Mg2RuGa3 (R-3m) (-1% biaxial strain in the (0001) plane) was studied in DFT (r2SCAN) (remark: without LO-TO splitting), where its top zone-centre optical mode equals 322 1/cm.

KNa2As (Fm-3m) was studied in B3PW91, where its theoretical band gap E$_g$ equals 1.82 eV.

Sn2TiS3Se3 (P3m1) was studied in r2SCAN+D3(BJ)-ATM, where its average volume per atom equals 23.6 Å³/atom.

NaLi2TaO4 (C2/m) was studied in BLYP, where its enthalpy of formation equals -2.56 eV atom⁻¹.

Within HSEsol+SOC, Mo$_3$SSe$_2$Te$_3$ (P3m1) is found to have a theoretical band gap E$_g$ of 0.00 eV.

BaFeSeO6 (No. 149) (on the lattice of BaFeTeO6) was studied in PBE0 (remark: doubtful), where its theoretical band gap E$_g$ equals 3.15 eV.

Within MACE-MPA-0 (machine-learned potential), AuCu (I4$_1$/amd) is found to have an average volume per atom of 15.3 Å³/atom. Measurements on AuCu (P4/mmm) find a volume of 14.39 Å³/atom (diffraction).

Within hybrid DFT (HSE06), RuSi$_2$ (I4/mcm) is found to have an enthalpy of formation of -0.39 eV atom⁻¹. As measured, RuSi2 (phase not stated) has a formation enthalpy of -16 kcal/mol (298 K).

Within DFT-PBEsol, Ba$_3$Hf$_3$Sb$_2$P$_4$ (P-1) is found to have a DOS within ~0.4 eV of E$_F$ of 0.298 states/eV per atom, a Voigt–Reuss–Hill shear modulus of 35.07 GPa, an aggregate Young's modulus Y (VRH) of 89.50 GPa, an ω$_{max}$(Γ) of the simulation cell of 313.5 1/cm, a mixing energy relative to BaHfP$_2$ and BaHfSb$_2$ in the R-3m structure of 30.87 meV per atom and a Poisson's ratio (Hill) of 0.276.

LuSc$_2$Ga$_2$N$_5$ (R-3m) was studied in DFT-PBEsol, where its enthalpy of formation equals -1.25 eV atom⁻¹.

Ag2ZnTiTe4 (I-4) was studied in SevenNet-l3i5 (machine-learned potential) (remark: without LO-TO splitting), where its top zone-centre optical mode equals 257 1/cm.

MgZn$_5$CdTe$_7$ (Cm) was studied in r2SCAN+rVV10, where its enthalpy of formation equals -0.59 eV atom⁻¹.